{"compound": "γ-WO3", "method": "HSE12s", "calculated bandgap [eV]": 2.82, "measured": "band gap 2.68 eV (bulk)"}
{"compound": "Sc2SSe2", "space_group": "Immm", "system": "+1.5% biaxial strain in the (001) plane", "method": "DFT-r2SCAN", "atomic volume [Å^3/atom]": 23.8}
{"compound": "RbTlCuAuI4", "space_group": "C2", "method": "DFT-r2SCAN", "atomic volume [Å^3/atom]": 39.9}
{"compound": "tantalum chromium nitride (TaCr2N)", "space_group": "No. 65", "method": "DFT-HSE06", "minimum optical phonon frequency ω_min at the Γ point (imaginary modes negative) [cm-1]": 130.6}
{"compound": "6H-CdI2", "space_group": "No. 156", "method": "r2SCAN+D3(BJ)-ATM", "atomic volume [Å^3/atom]": 36.5, "measured": "CdI2 (R-3m): volume 35.47 Å³/atom (diffraction)"}
{"compound": "Ca2LaY", "space_group": "P4mm", "method": "DFT (LDA)", "E_f [eV per atom]": 0.05}
{"compound": "rhombohedral BaTiO3", "method": "RS-DDH", "calculated E_g (direct) [eV]": 4.227, "measured": "BaTiO3 (tetragonal, P4mm): smallest direct gap 3.13 eV (single crystal, 298 K, from k^2 extrapolation, optical absorption edge)"}
{"compound": "ZrTiTa2Si2", "space_group": "P4mm", "method": "DFT-HSE06", "DOS within ~0.2 eV of E_F [states/eV per atom]": 0.344}